Formula & Space group & System & observed & Method & Remark & Work function Φ [eV] \\
\hline
Li2AgP & P63/mmc & (0001) surface, 15.3 Å film & - & PW91 & - & 2.1 \\
PbMgNa$_2$ (10-10) surface & P6$_3$/mmc & 17.8 Å film & - & DFT (LDA) & - & 3.2 \\
TiNbC2 & P4/mmm & (110) surface, 6.6 Å film & - & DFT-PBEsol & - & 3.8 \\
LuTlPI & - & S substituting for I in a sheet, 25% S & - & DFT-PBEsol & doubtful & 5.3 \\
Sn$_8$AuPd & - & thin (010)-oriented layer, about 12 Å thick (on the ordered crystal's own axes), with Bi for the outermost Sn & - & rev-vdW-DF2 & - & 4.1 \\
Ti$_2$ZrN$_3$ (010) surface & Immm & 4.4 Å film & - & DFT (LDA) & - & 3.0 \\
NiCoHfSi$_2$ (100) surface & I-4m2 & 7.5 Å film & - & DFT-PBE & - & 4.4 \\
AgIrSi$_2$ (100) surface & Pmn2$_1$ & 5.4 Å film & - & rev-vdW-DF2 & - & 4.6 \\
Ge2Sb4Se3Te5 & - & neutral Sb vacancy (site 2 of 4) in a sheet, 28-atom cell & - & DFT-PBEsol & doubtful & 5.6 \\
MoHfP (10-10) surface & P-62m & 11.9 Å film & - & DFT-PBEsol & - & 4.0 \\
B2 RuHf (110) surface & Pm-3m & 6.8 Å film & - & DFT-PBEsol & - & 4.5 \\
Cu3Au-type Zn$_3$Ti (111) surface & - & 11.1 Å film & - & DFT-PBEsol & - & 3.9 \\
rock-salt CdO (001) surface & - & 16.3 Å film & - & revPBE+D3(BJ) & doubtful & 4.6 \\
ordered Hf$_{0.5}$Ti$_{0.5}$GeSi (110) surface & F222 & 8.6 Å film & - & DFT-PBEsol & - & 4.1 \\
CuCo (11-20) surface & R-3m & 6.2 Å film & - & PBE+rVV10L & - & 4.6 \\
NiSi & - & thin (100)-oriented layer, about 8 Å thick & - & DFT (LDA) & - & 4.9 \\
ordered NiGe$_{0.5}$Si$_{0.5}$ (110) surface & Pmm2 & 4.6 Å film & - & DFT-PBEsol & - & 4.7 \\
SnPt & - & thin (10-10)-oriented layer, about 7 Å thick, with Ge for the outermost Sn & - & DFT-r2SCAN & doubtful & 4.6 \\
TiH$_2$ & - & thin (111)-oriented layer, about 10 Å thick, with Br for the outermost H & - & DFT-PBEsol & - & 3.4 \\
CoIrGeSi (001) surface & P2$_1$ & 4.7 Å film & - & DFT-PBEsol & - & 4.8 \\
PdAu & - & (11-20) film, about 8 Å thick & - & HSEsol & doubtful: this k-mesh is coarse for a metal & 5.3 \\
TaTiGe$_2$ (010) surface & Amm2 & 4.5 Å film & - & DFT-PBEsol & - & 3.6 \\
CoLaSi & - & thin (100)-oriented layer, about 8 Å thick (on the ordered crystal's own axes), with Ga for the outermost Si & - & DFT-r2SCAN & - & 3.1 \\
W$_2$NbS$_6$ & - & neutral sulfur monovacancy (V$_\text{S}$) (next to 1 Nb and 2 W) in a sheet, 27-atom cell & - & DFT-r2SCAN & - & 5.6 \\
MnLiAs (100) surface & P4/nmm & 5.7 Å film & - & DFT-PBEsol & not the ground state & 3.3 \\
PtTiS$_3$Te & - & 2D sheet & - & DFT-r2SCAN & doubtful & 4.4 \\
NbTi$_5$N$_6$ (100) surface & C2/m & 9.0 Å film & - & DFT-PBE & - & 2.9 \\
MoTe$_2$ & P2$_1$/m & 2D sheet, 1 layer & MoTe2 (1T' (monoclinic), P21/m): work function 4.5 eV (film, UPS) & r²SCAN+rVV10 & - & 4.7 \\
Fe2CoAl & P4/mmm & (110) surface, 3.8 Å film & - & DFT-PBEsol & - & 4.6 \\
Co$_2$Mn (0001) surface & P-3m1 & 17.6 Å film & - & WC & doubtful & 4.7 \\
TiGeSi & Fdd2 & (010) surface, 6.5 Å film & - & DFT-PBEsol & - & 4.0 \\
VN (11-20) surface & P6$_3$mc & 5.9 Å film & VN (Fm-3m): work function 3.56 eV & BLYP & - & 3.9 \\